Calculated properties

We ran AMSET without the carriers' screening of phonons (r2SCAN's bands fitted to HSE06's, with spin-orbit coupling) on CuPt-ordered Ga2AsP (R3m) and found that its Seebeck coefficient with 10¹⁹ electrons per cm³ at 900 K by AMSET is -480 μV/K and its rate at which polar phonons scatter electrons in the pure crystal at 900 K is 42.2 per ps.
We ran r²SCAN on AlI3O9 (P63, No. 173) and found that its largest coupling of a longitudinal thickness vibration is 41.8 %, its largest longitudinal piezoelectric strain coefficient is 35.9 pC/N, its largest longitudinal piezoelectric stress coefficient is 1.46 C/m², its largest transverse coefficient e31,f of a clamped film is 0.13 C/m², its largest longitudinal piezoelectric voltage coefficient is 359.2 mV m/N and its largest harvesting figure e31,f²/ε is 0.2 GPa.
When a (2 0 -1)-oriented C5Hf5Ti surface (C2/m, No. 12) is calculated with r²SCAN, the surface energy is 1.9 J/m².
As measured, CeO4P (P21/c) has a bulk modulus of 121 GPa (polycrystal). We ran r2SCAN+rVV10 on rhabdophane-type CeO4P and found that its bulk modulus is 103 GPa.
We ran r2SCAN's bands fitted to HSE06's (with spin-orbit coupling) on Ag2ZnSiTe4 (I-4) and found that its band gap of the bands used, in HSE06 with spin-orbit coupling is 1.33 eV.
We ran r²SCAN on C5Ti2V3 (C2/m, No. 12) and found that its shear modulus is 214 GPa and its Young's modulus is 518 GPa.
When Ga4O9Sb2 (Pbam, No. 55) is calculated with r²SCAN, the volume is 13 Å³ per atom.
As measured, OV (Fm-3m) has a formation enthalpy of -100 kcal/mol (298 K). We ran r2SCANh on OV (Pmmn, No. 59) and found that its formation energy is -2.5 eV per atom.
When MgHgS2 (I-42d) is calculated with HSEsol, the magnetic moment is 0.0 μB per atom.
We ran HSE06 on MgFeCr4O8 (F-43m) and found that its calculated band gap is 2.7 eV.
When chalcopyrite As2BeSn (I-42d, No. 122) is calculated with r2SCAN+rVV10, the lattice thermal conductivity in its best direction at 300 K by the Boltzmann equation in r2SCAN is 26.31 W/(m K) and the rise in the lattice thermal conductivity in r2SCAN with dispersion forces at 300 K with one isotope of each element is 6.82 %.
We ran r2SCAN+rVV10 on a (10-11)-oriented Hf2N3Sc surface (P-3m1, No. 164) and found that its surface energy is 2.5 J/m².